Simulation summary

| compound | space group | system | theory | remark | result | measured |
|---|---|---|---|---|---|---|
| lanthanum lutetium niobium oxide (LaLuNb2O8) | C2 | - | LDA | - | hole effective mass (harmonic mean over directions) 1.776 m0 | - |
| AlTaO4 | I-4m2 | - | WC | - | hole effective mass (harmonic mean over directions) 2.538 m0 | - |
| GeSi2N4 | R3m | at 16 GPa | PBEsol | - | hole effective mass (harmonic mean over directions) 0.827 m0 | - |
| KInSe2 | I-42d | -1% biaxial strain in the (001) plane | PBEsol+D3(BJ) | - | hole effective mass (harmonic mean over directions) 0.663 m0 | - |
| ordered W0.25Mo0.75O3 | Pm | +0.75% uniaxial strain along [100] | vdW-DF-cx | - | hole effective mass (harmonic mean over directions) 1.748 m0 | - |
| magnesium zinc oxide (MgZn2O3) | C2/m | - | PBE | doubtful | hole effective mass (harmonic mean over directions) 1.264 m0 | - |
| TiSiO4 (titanium orthosilicate) | P-3m1 | - | LDA | - | hole effective mass (harmonic mean over directions) 1.106 m0 | - |
| B4NPAs2 | P-42m | - | PBEsol | doubtful: the gap is so narrow that the bands may be inverted | hole effective mass (harmonic mean over directions) 0.242 m0 | - |
| Se (selenium) | P3121 | -1.5% biaxial strain in the (0001) plane | PBE+D3(BJ) | doubtful | hole effective mass (harmonic mean over directions) 0.251 m0 | unstrained Se (trigonal, P3121): hole mass 1.4 m_e (density-of-states) |
| ordered Mg0.5Zn0.5Se0.75Te0.25 | Cm | - | PBEsol+D3(BJ) | - | hole effective mass (harmonic mean over directions) 0.319 m0 | - |
| Cu3TaSe4 (copper tantalum selenide) | P-43m | on the lattice of Cu3TaS4 | rSCAN | - | hole effective mass (harmonic mean over directions) 0.577 m0 | - |
| cerium zirconium oxide (Ce3ZrO8) | C2/c | +3.6% biaxial strain in the (010) plane | PBEsol | doubtful | hole effective mass (harmonic mean over directions) 4.247 m0 | - |
| ordered Hf0.5Zr0.5S2 | I41/a | - | PBE | - | hole effective mass (harmonic mean over directions) 0.509 m0 | - |
| tungsten molybdenum oxide (W2MoO9) | Cmmm | +2.25% biaxial strain in the (001) plane, other dimensions held | PBE | doubtful: the gap is so narrow that the bands may be inverted | hole effective mass (harmonic mean over directions) 1.960 m0 | - |
| rhombohedral tungsten disulphide | - | -3.6% biaxial strain in the (0001) plane, other dimensions held | GFN1-xTB (tight binding) | - | hole effective mass (harmonic mean over directions) 0.710 m0; energy difference ΔE with respect to the unstrained lattice 36.65 meV/atom; direction-averaged in-plane stress σ_ip (positive for tension) -10.41 GPa | WS2 (single layer, P63/mmc): hole mass 0.39 m_e (monolayer, film, 300 K, parabolic fit of ARPES bands) |
| ordered Hg0.25Zn0.75Te | Amm2 | -3% uniaxial strain along [010], other dimensions held | LDA | - | hole effective mass (harmonic mean over directions) 0.167 m0; energy difference ΔE with respect to the unstrained lattice 7.493 meV/atom; uniaxial stress (tension positive) -2.824 GPa | - |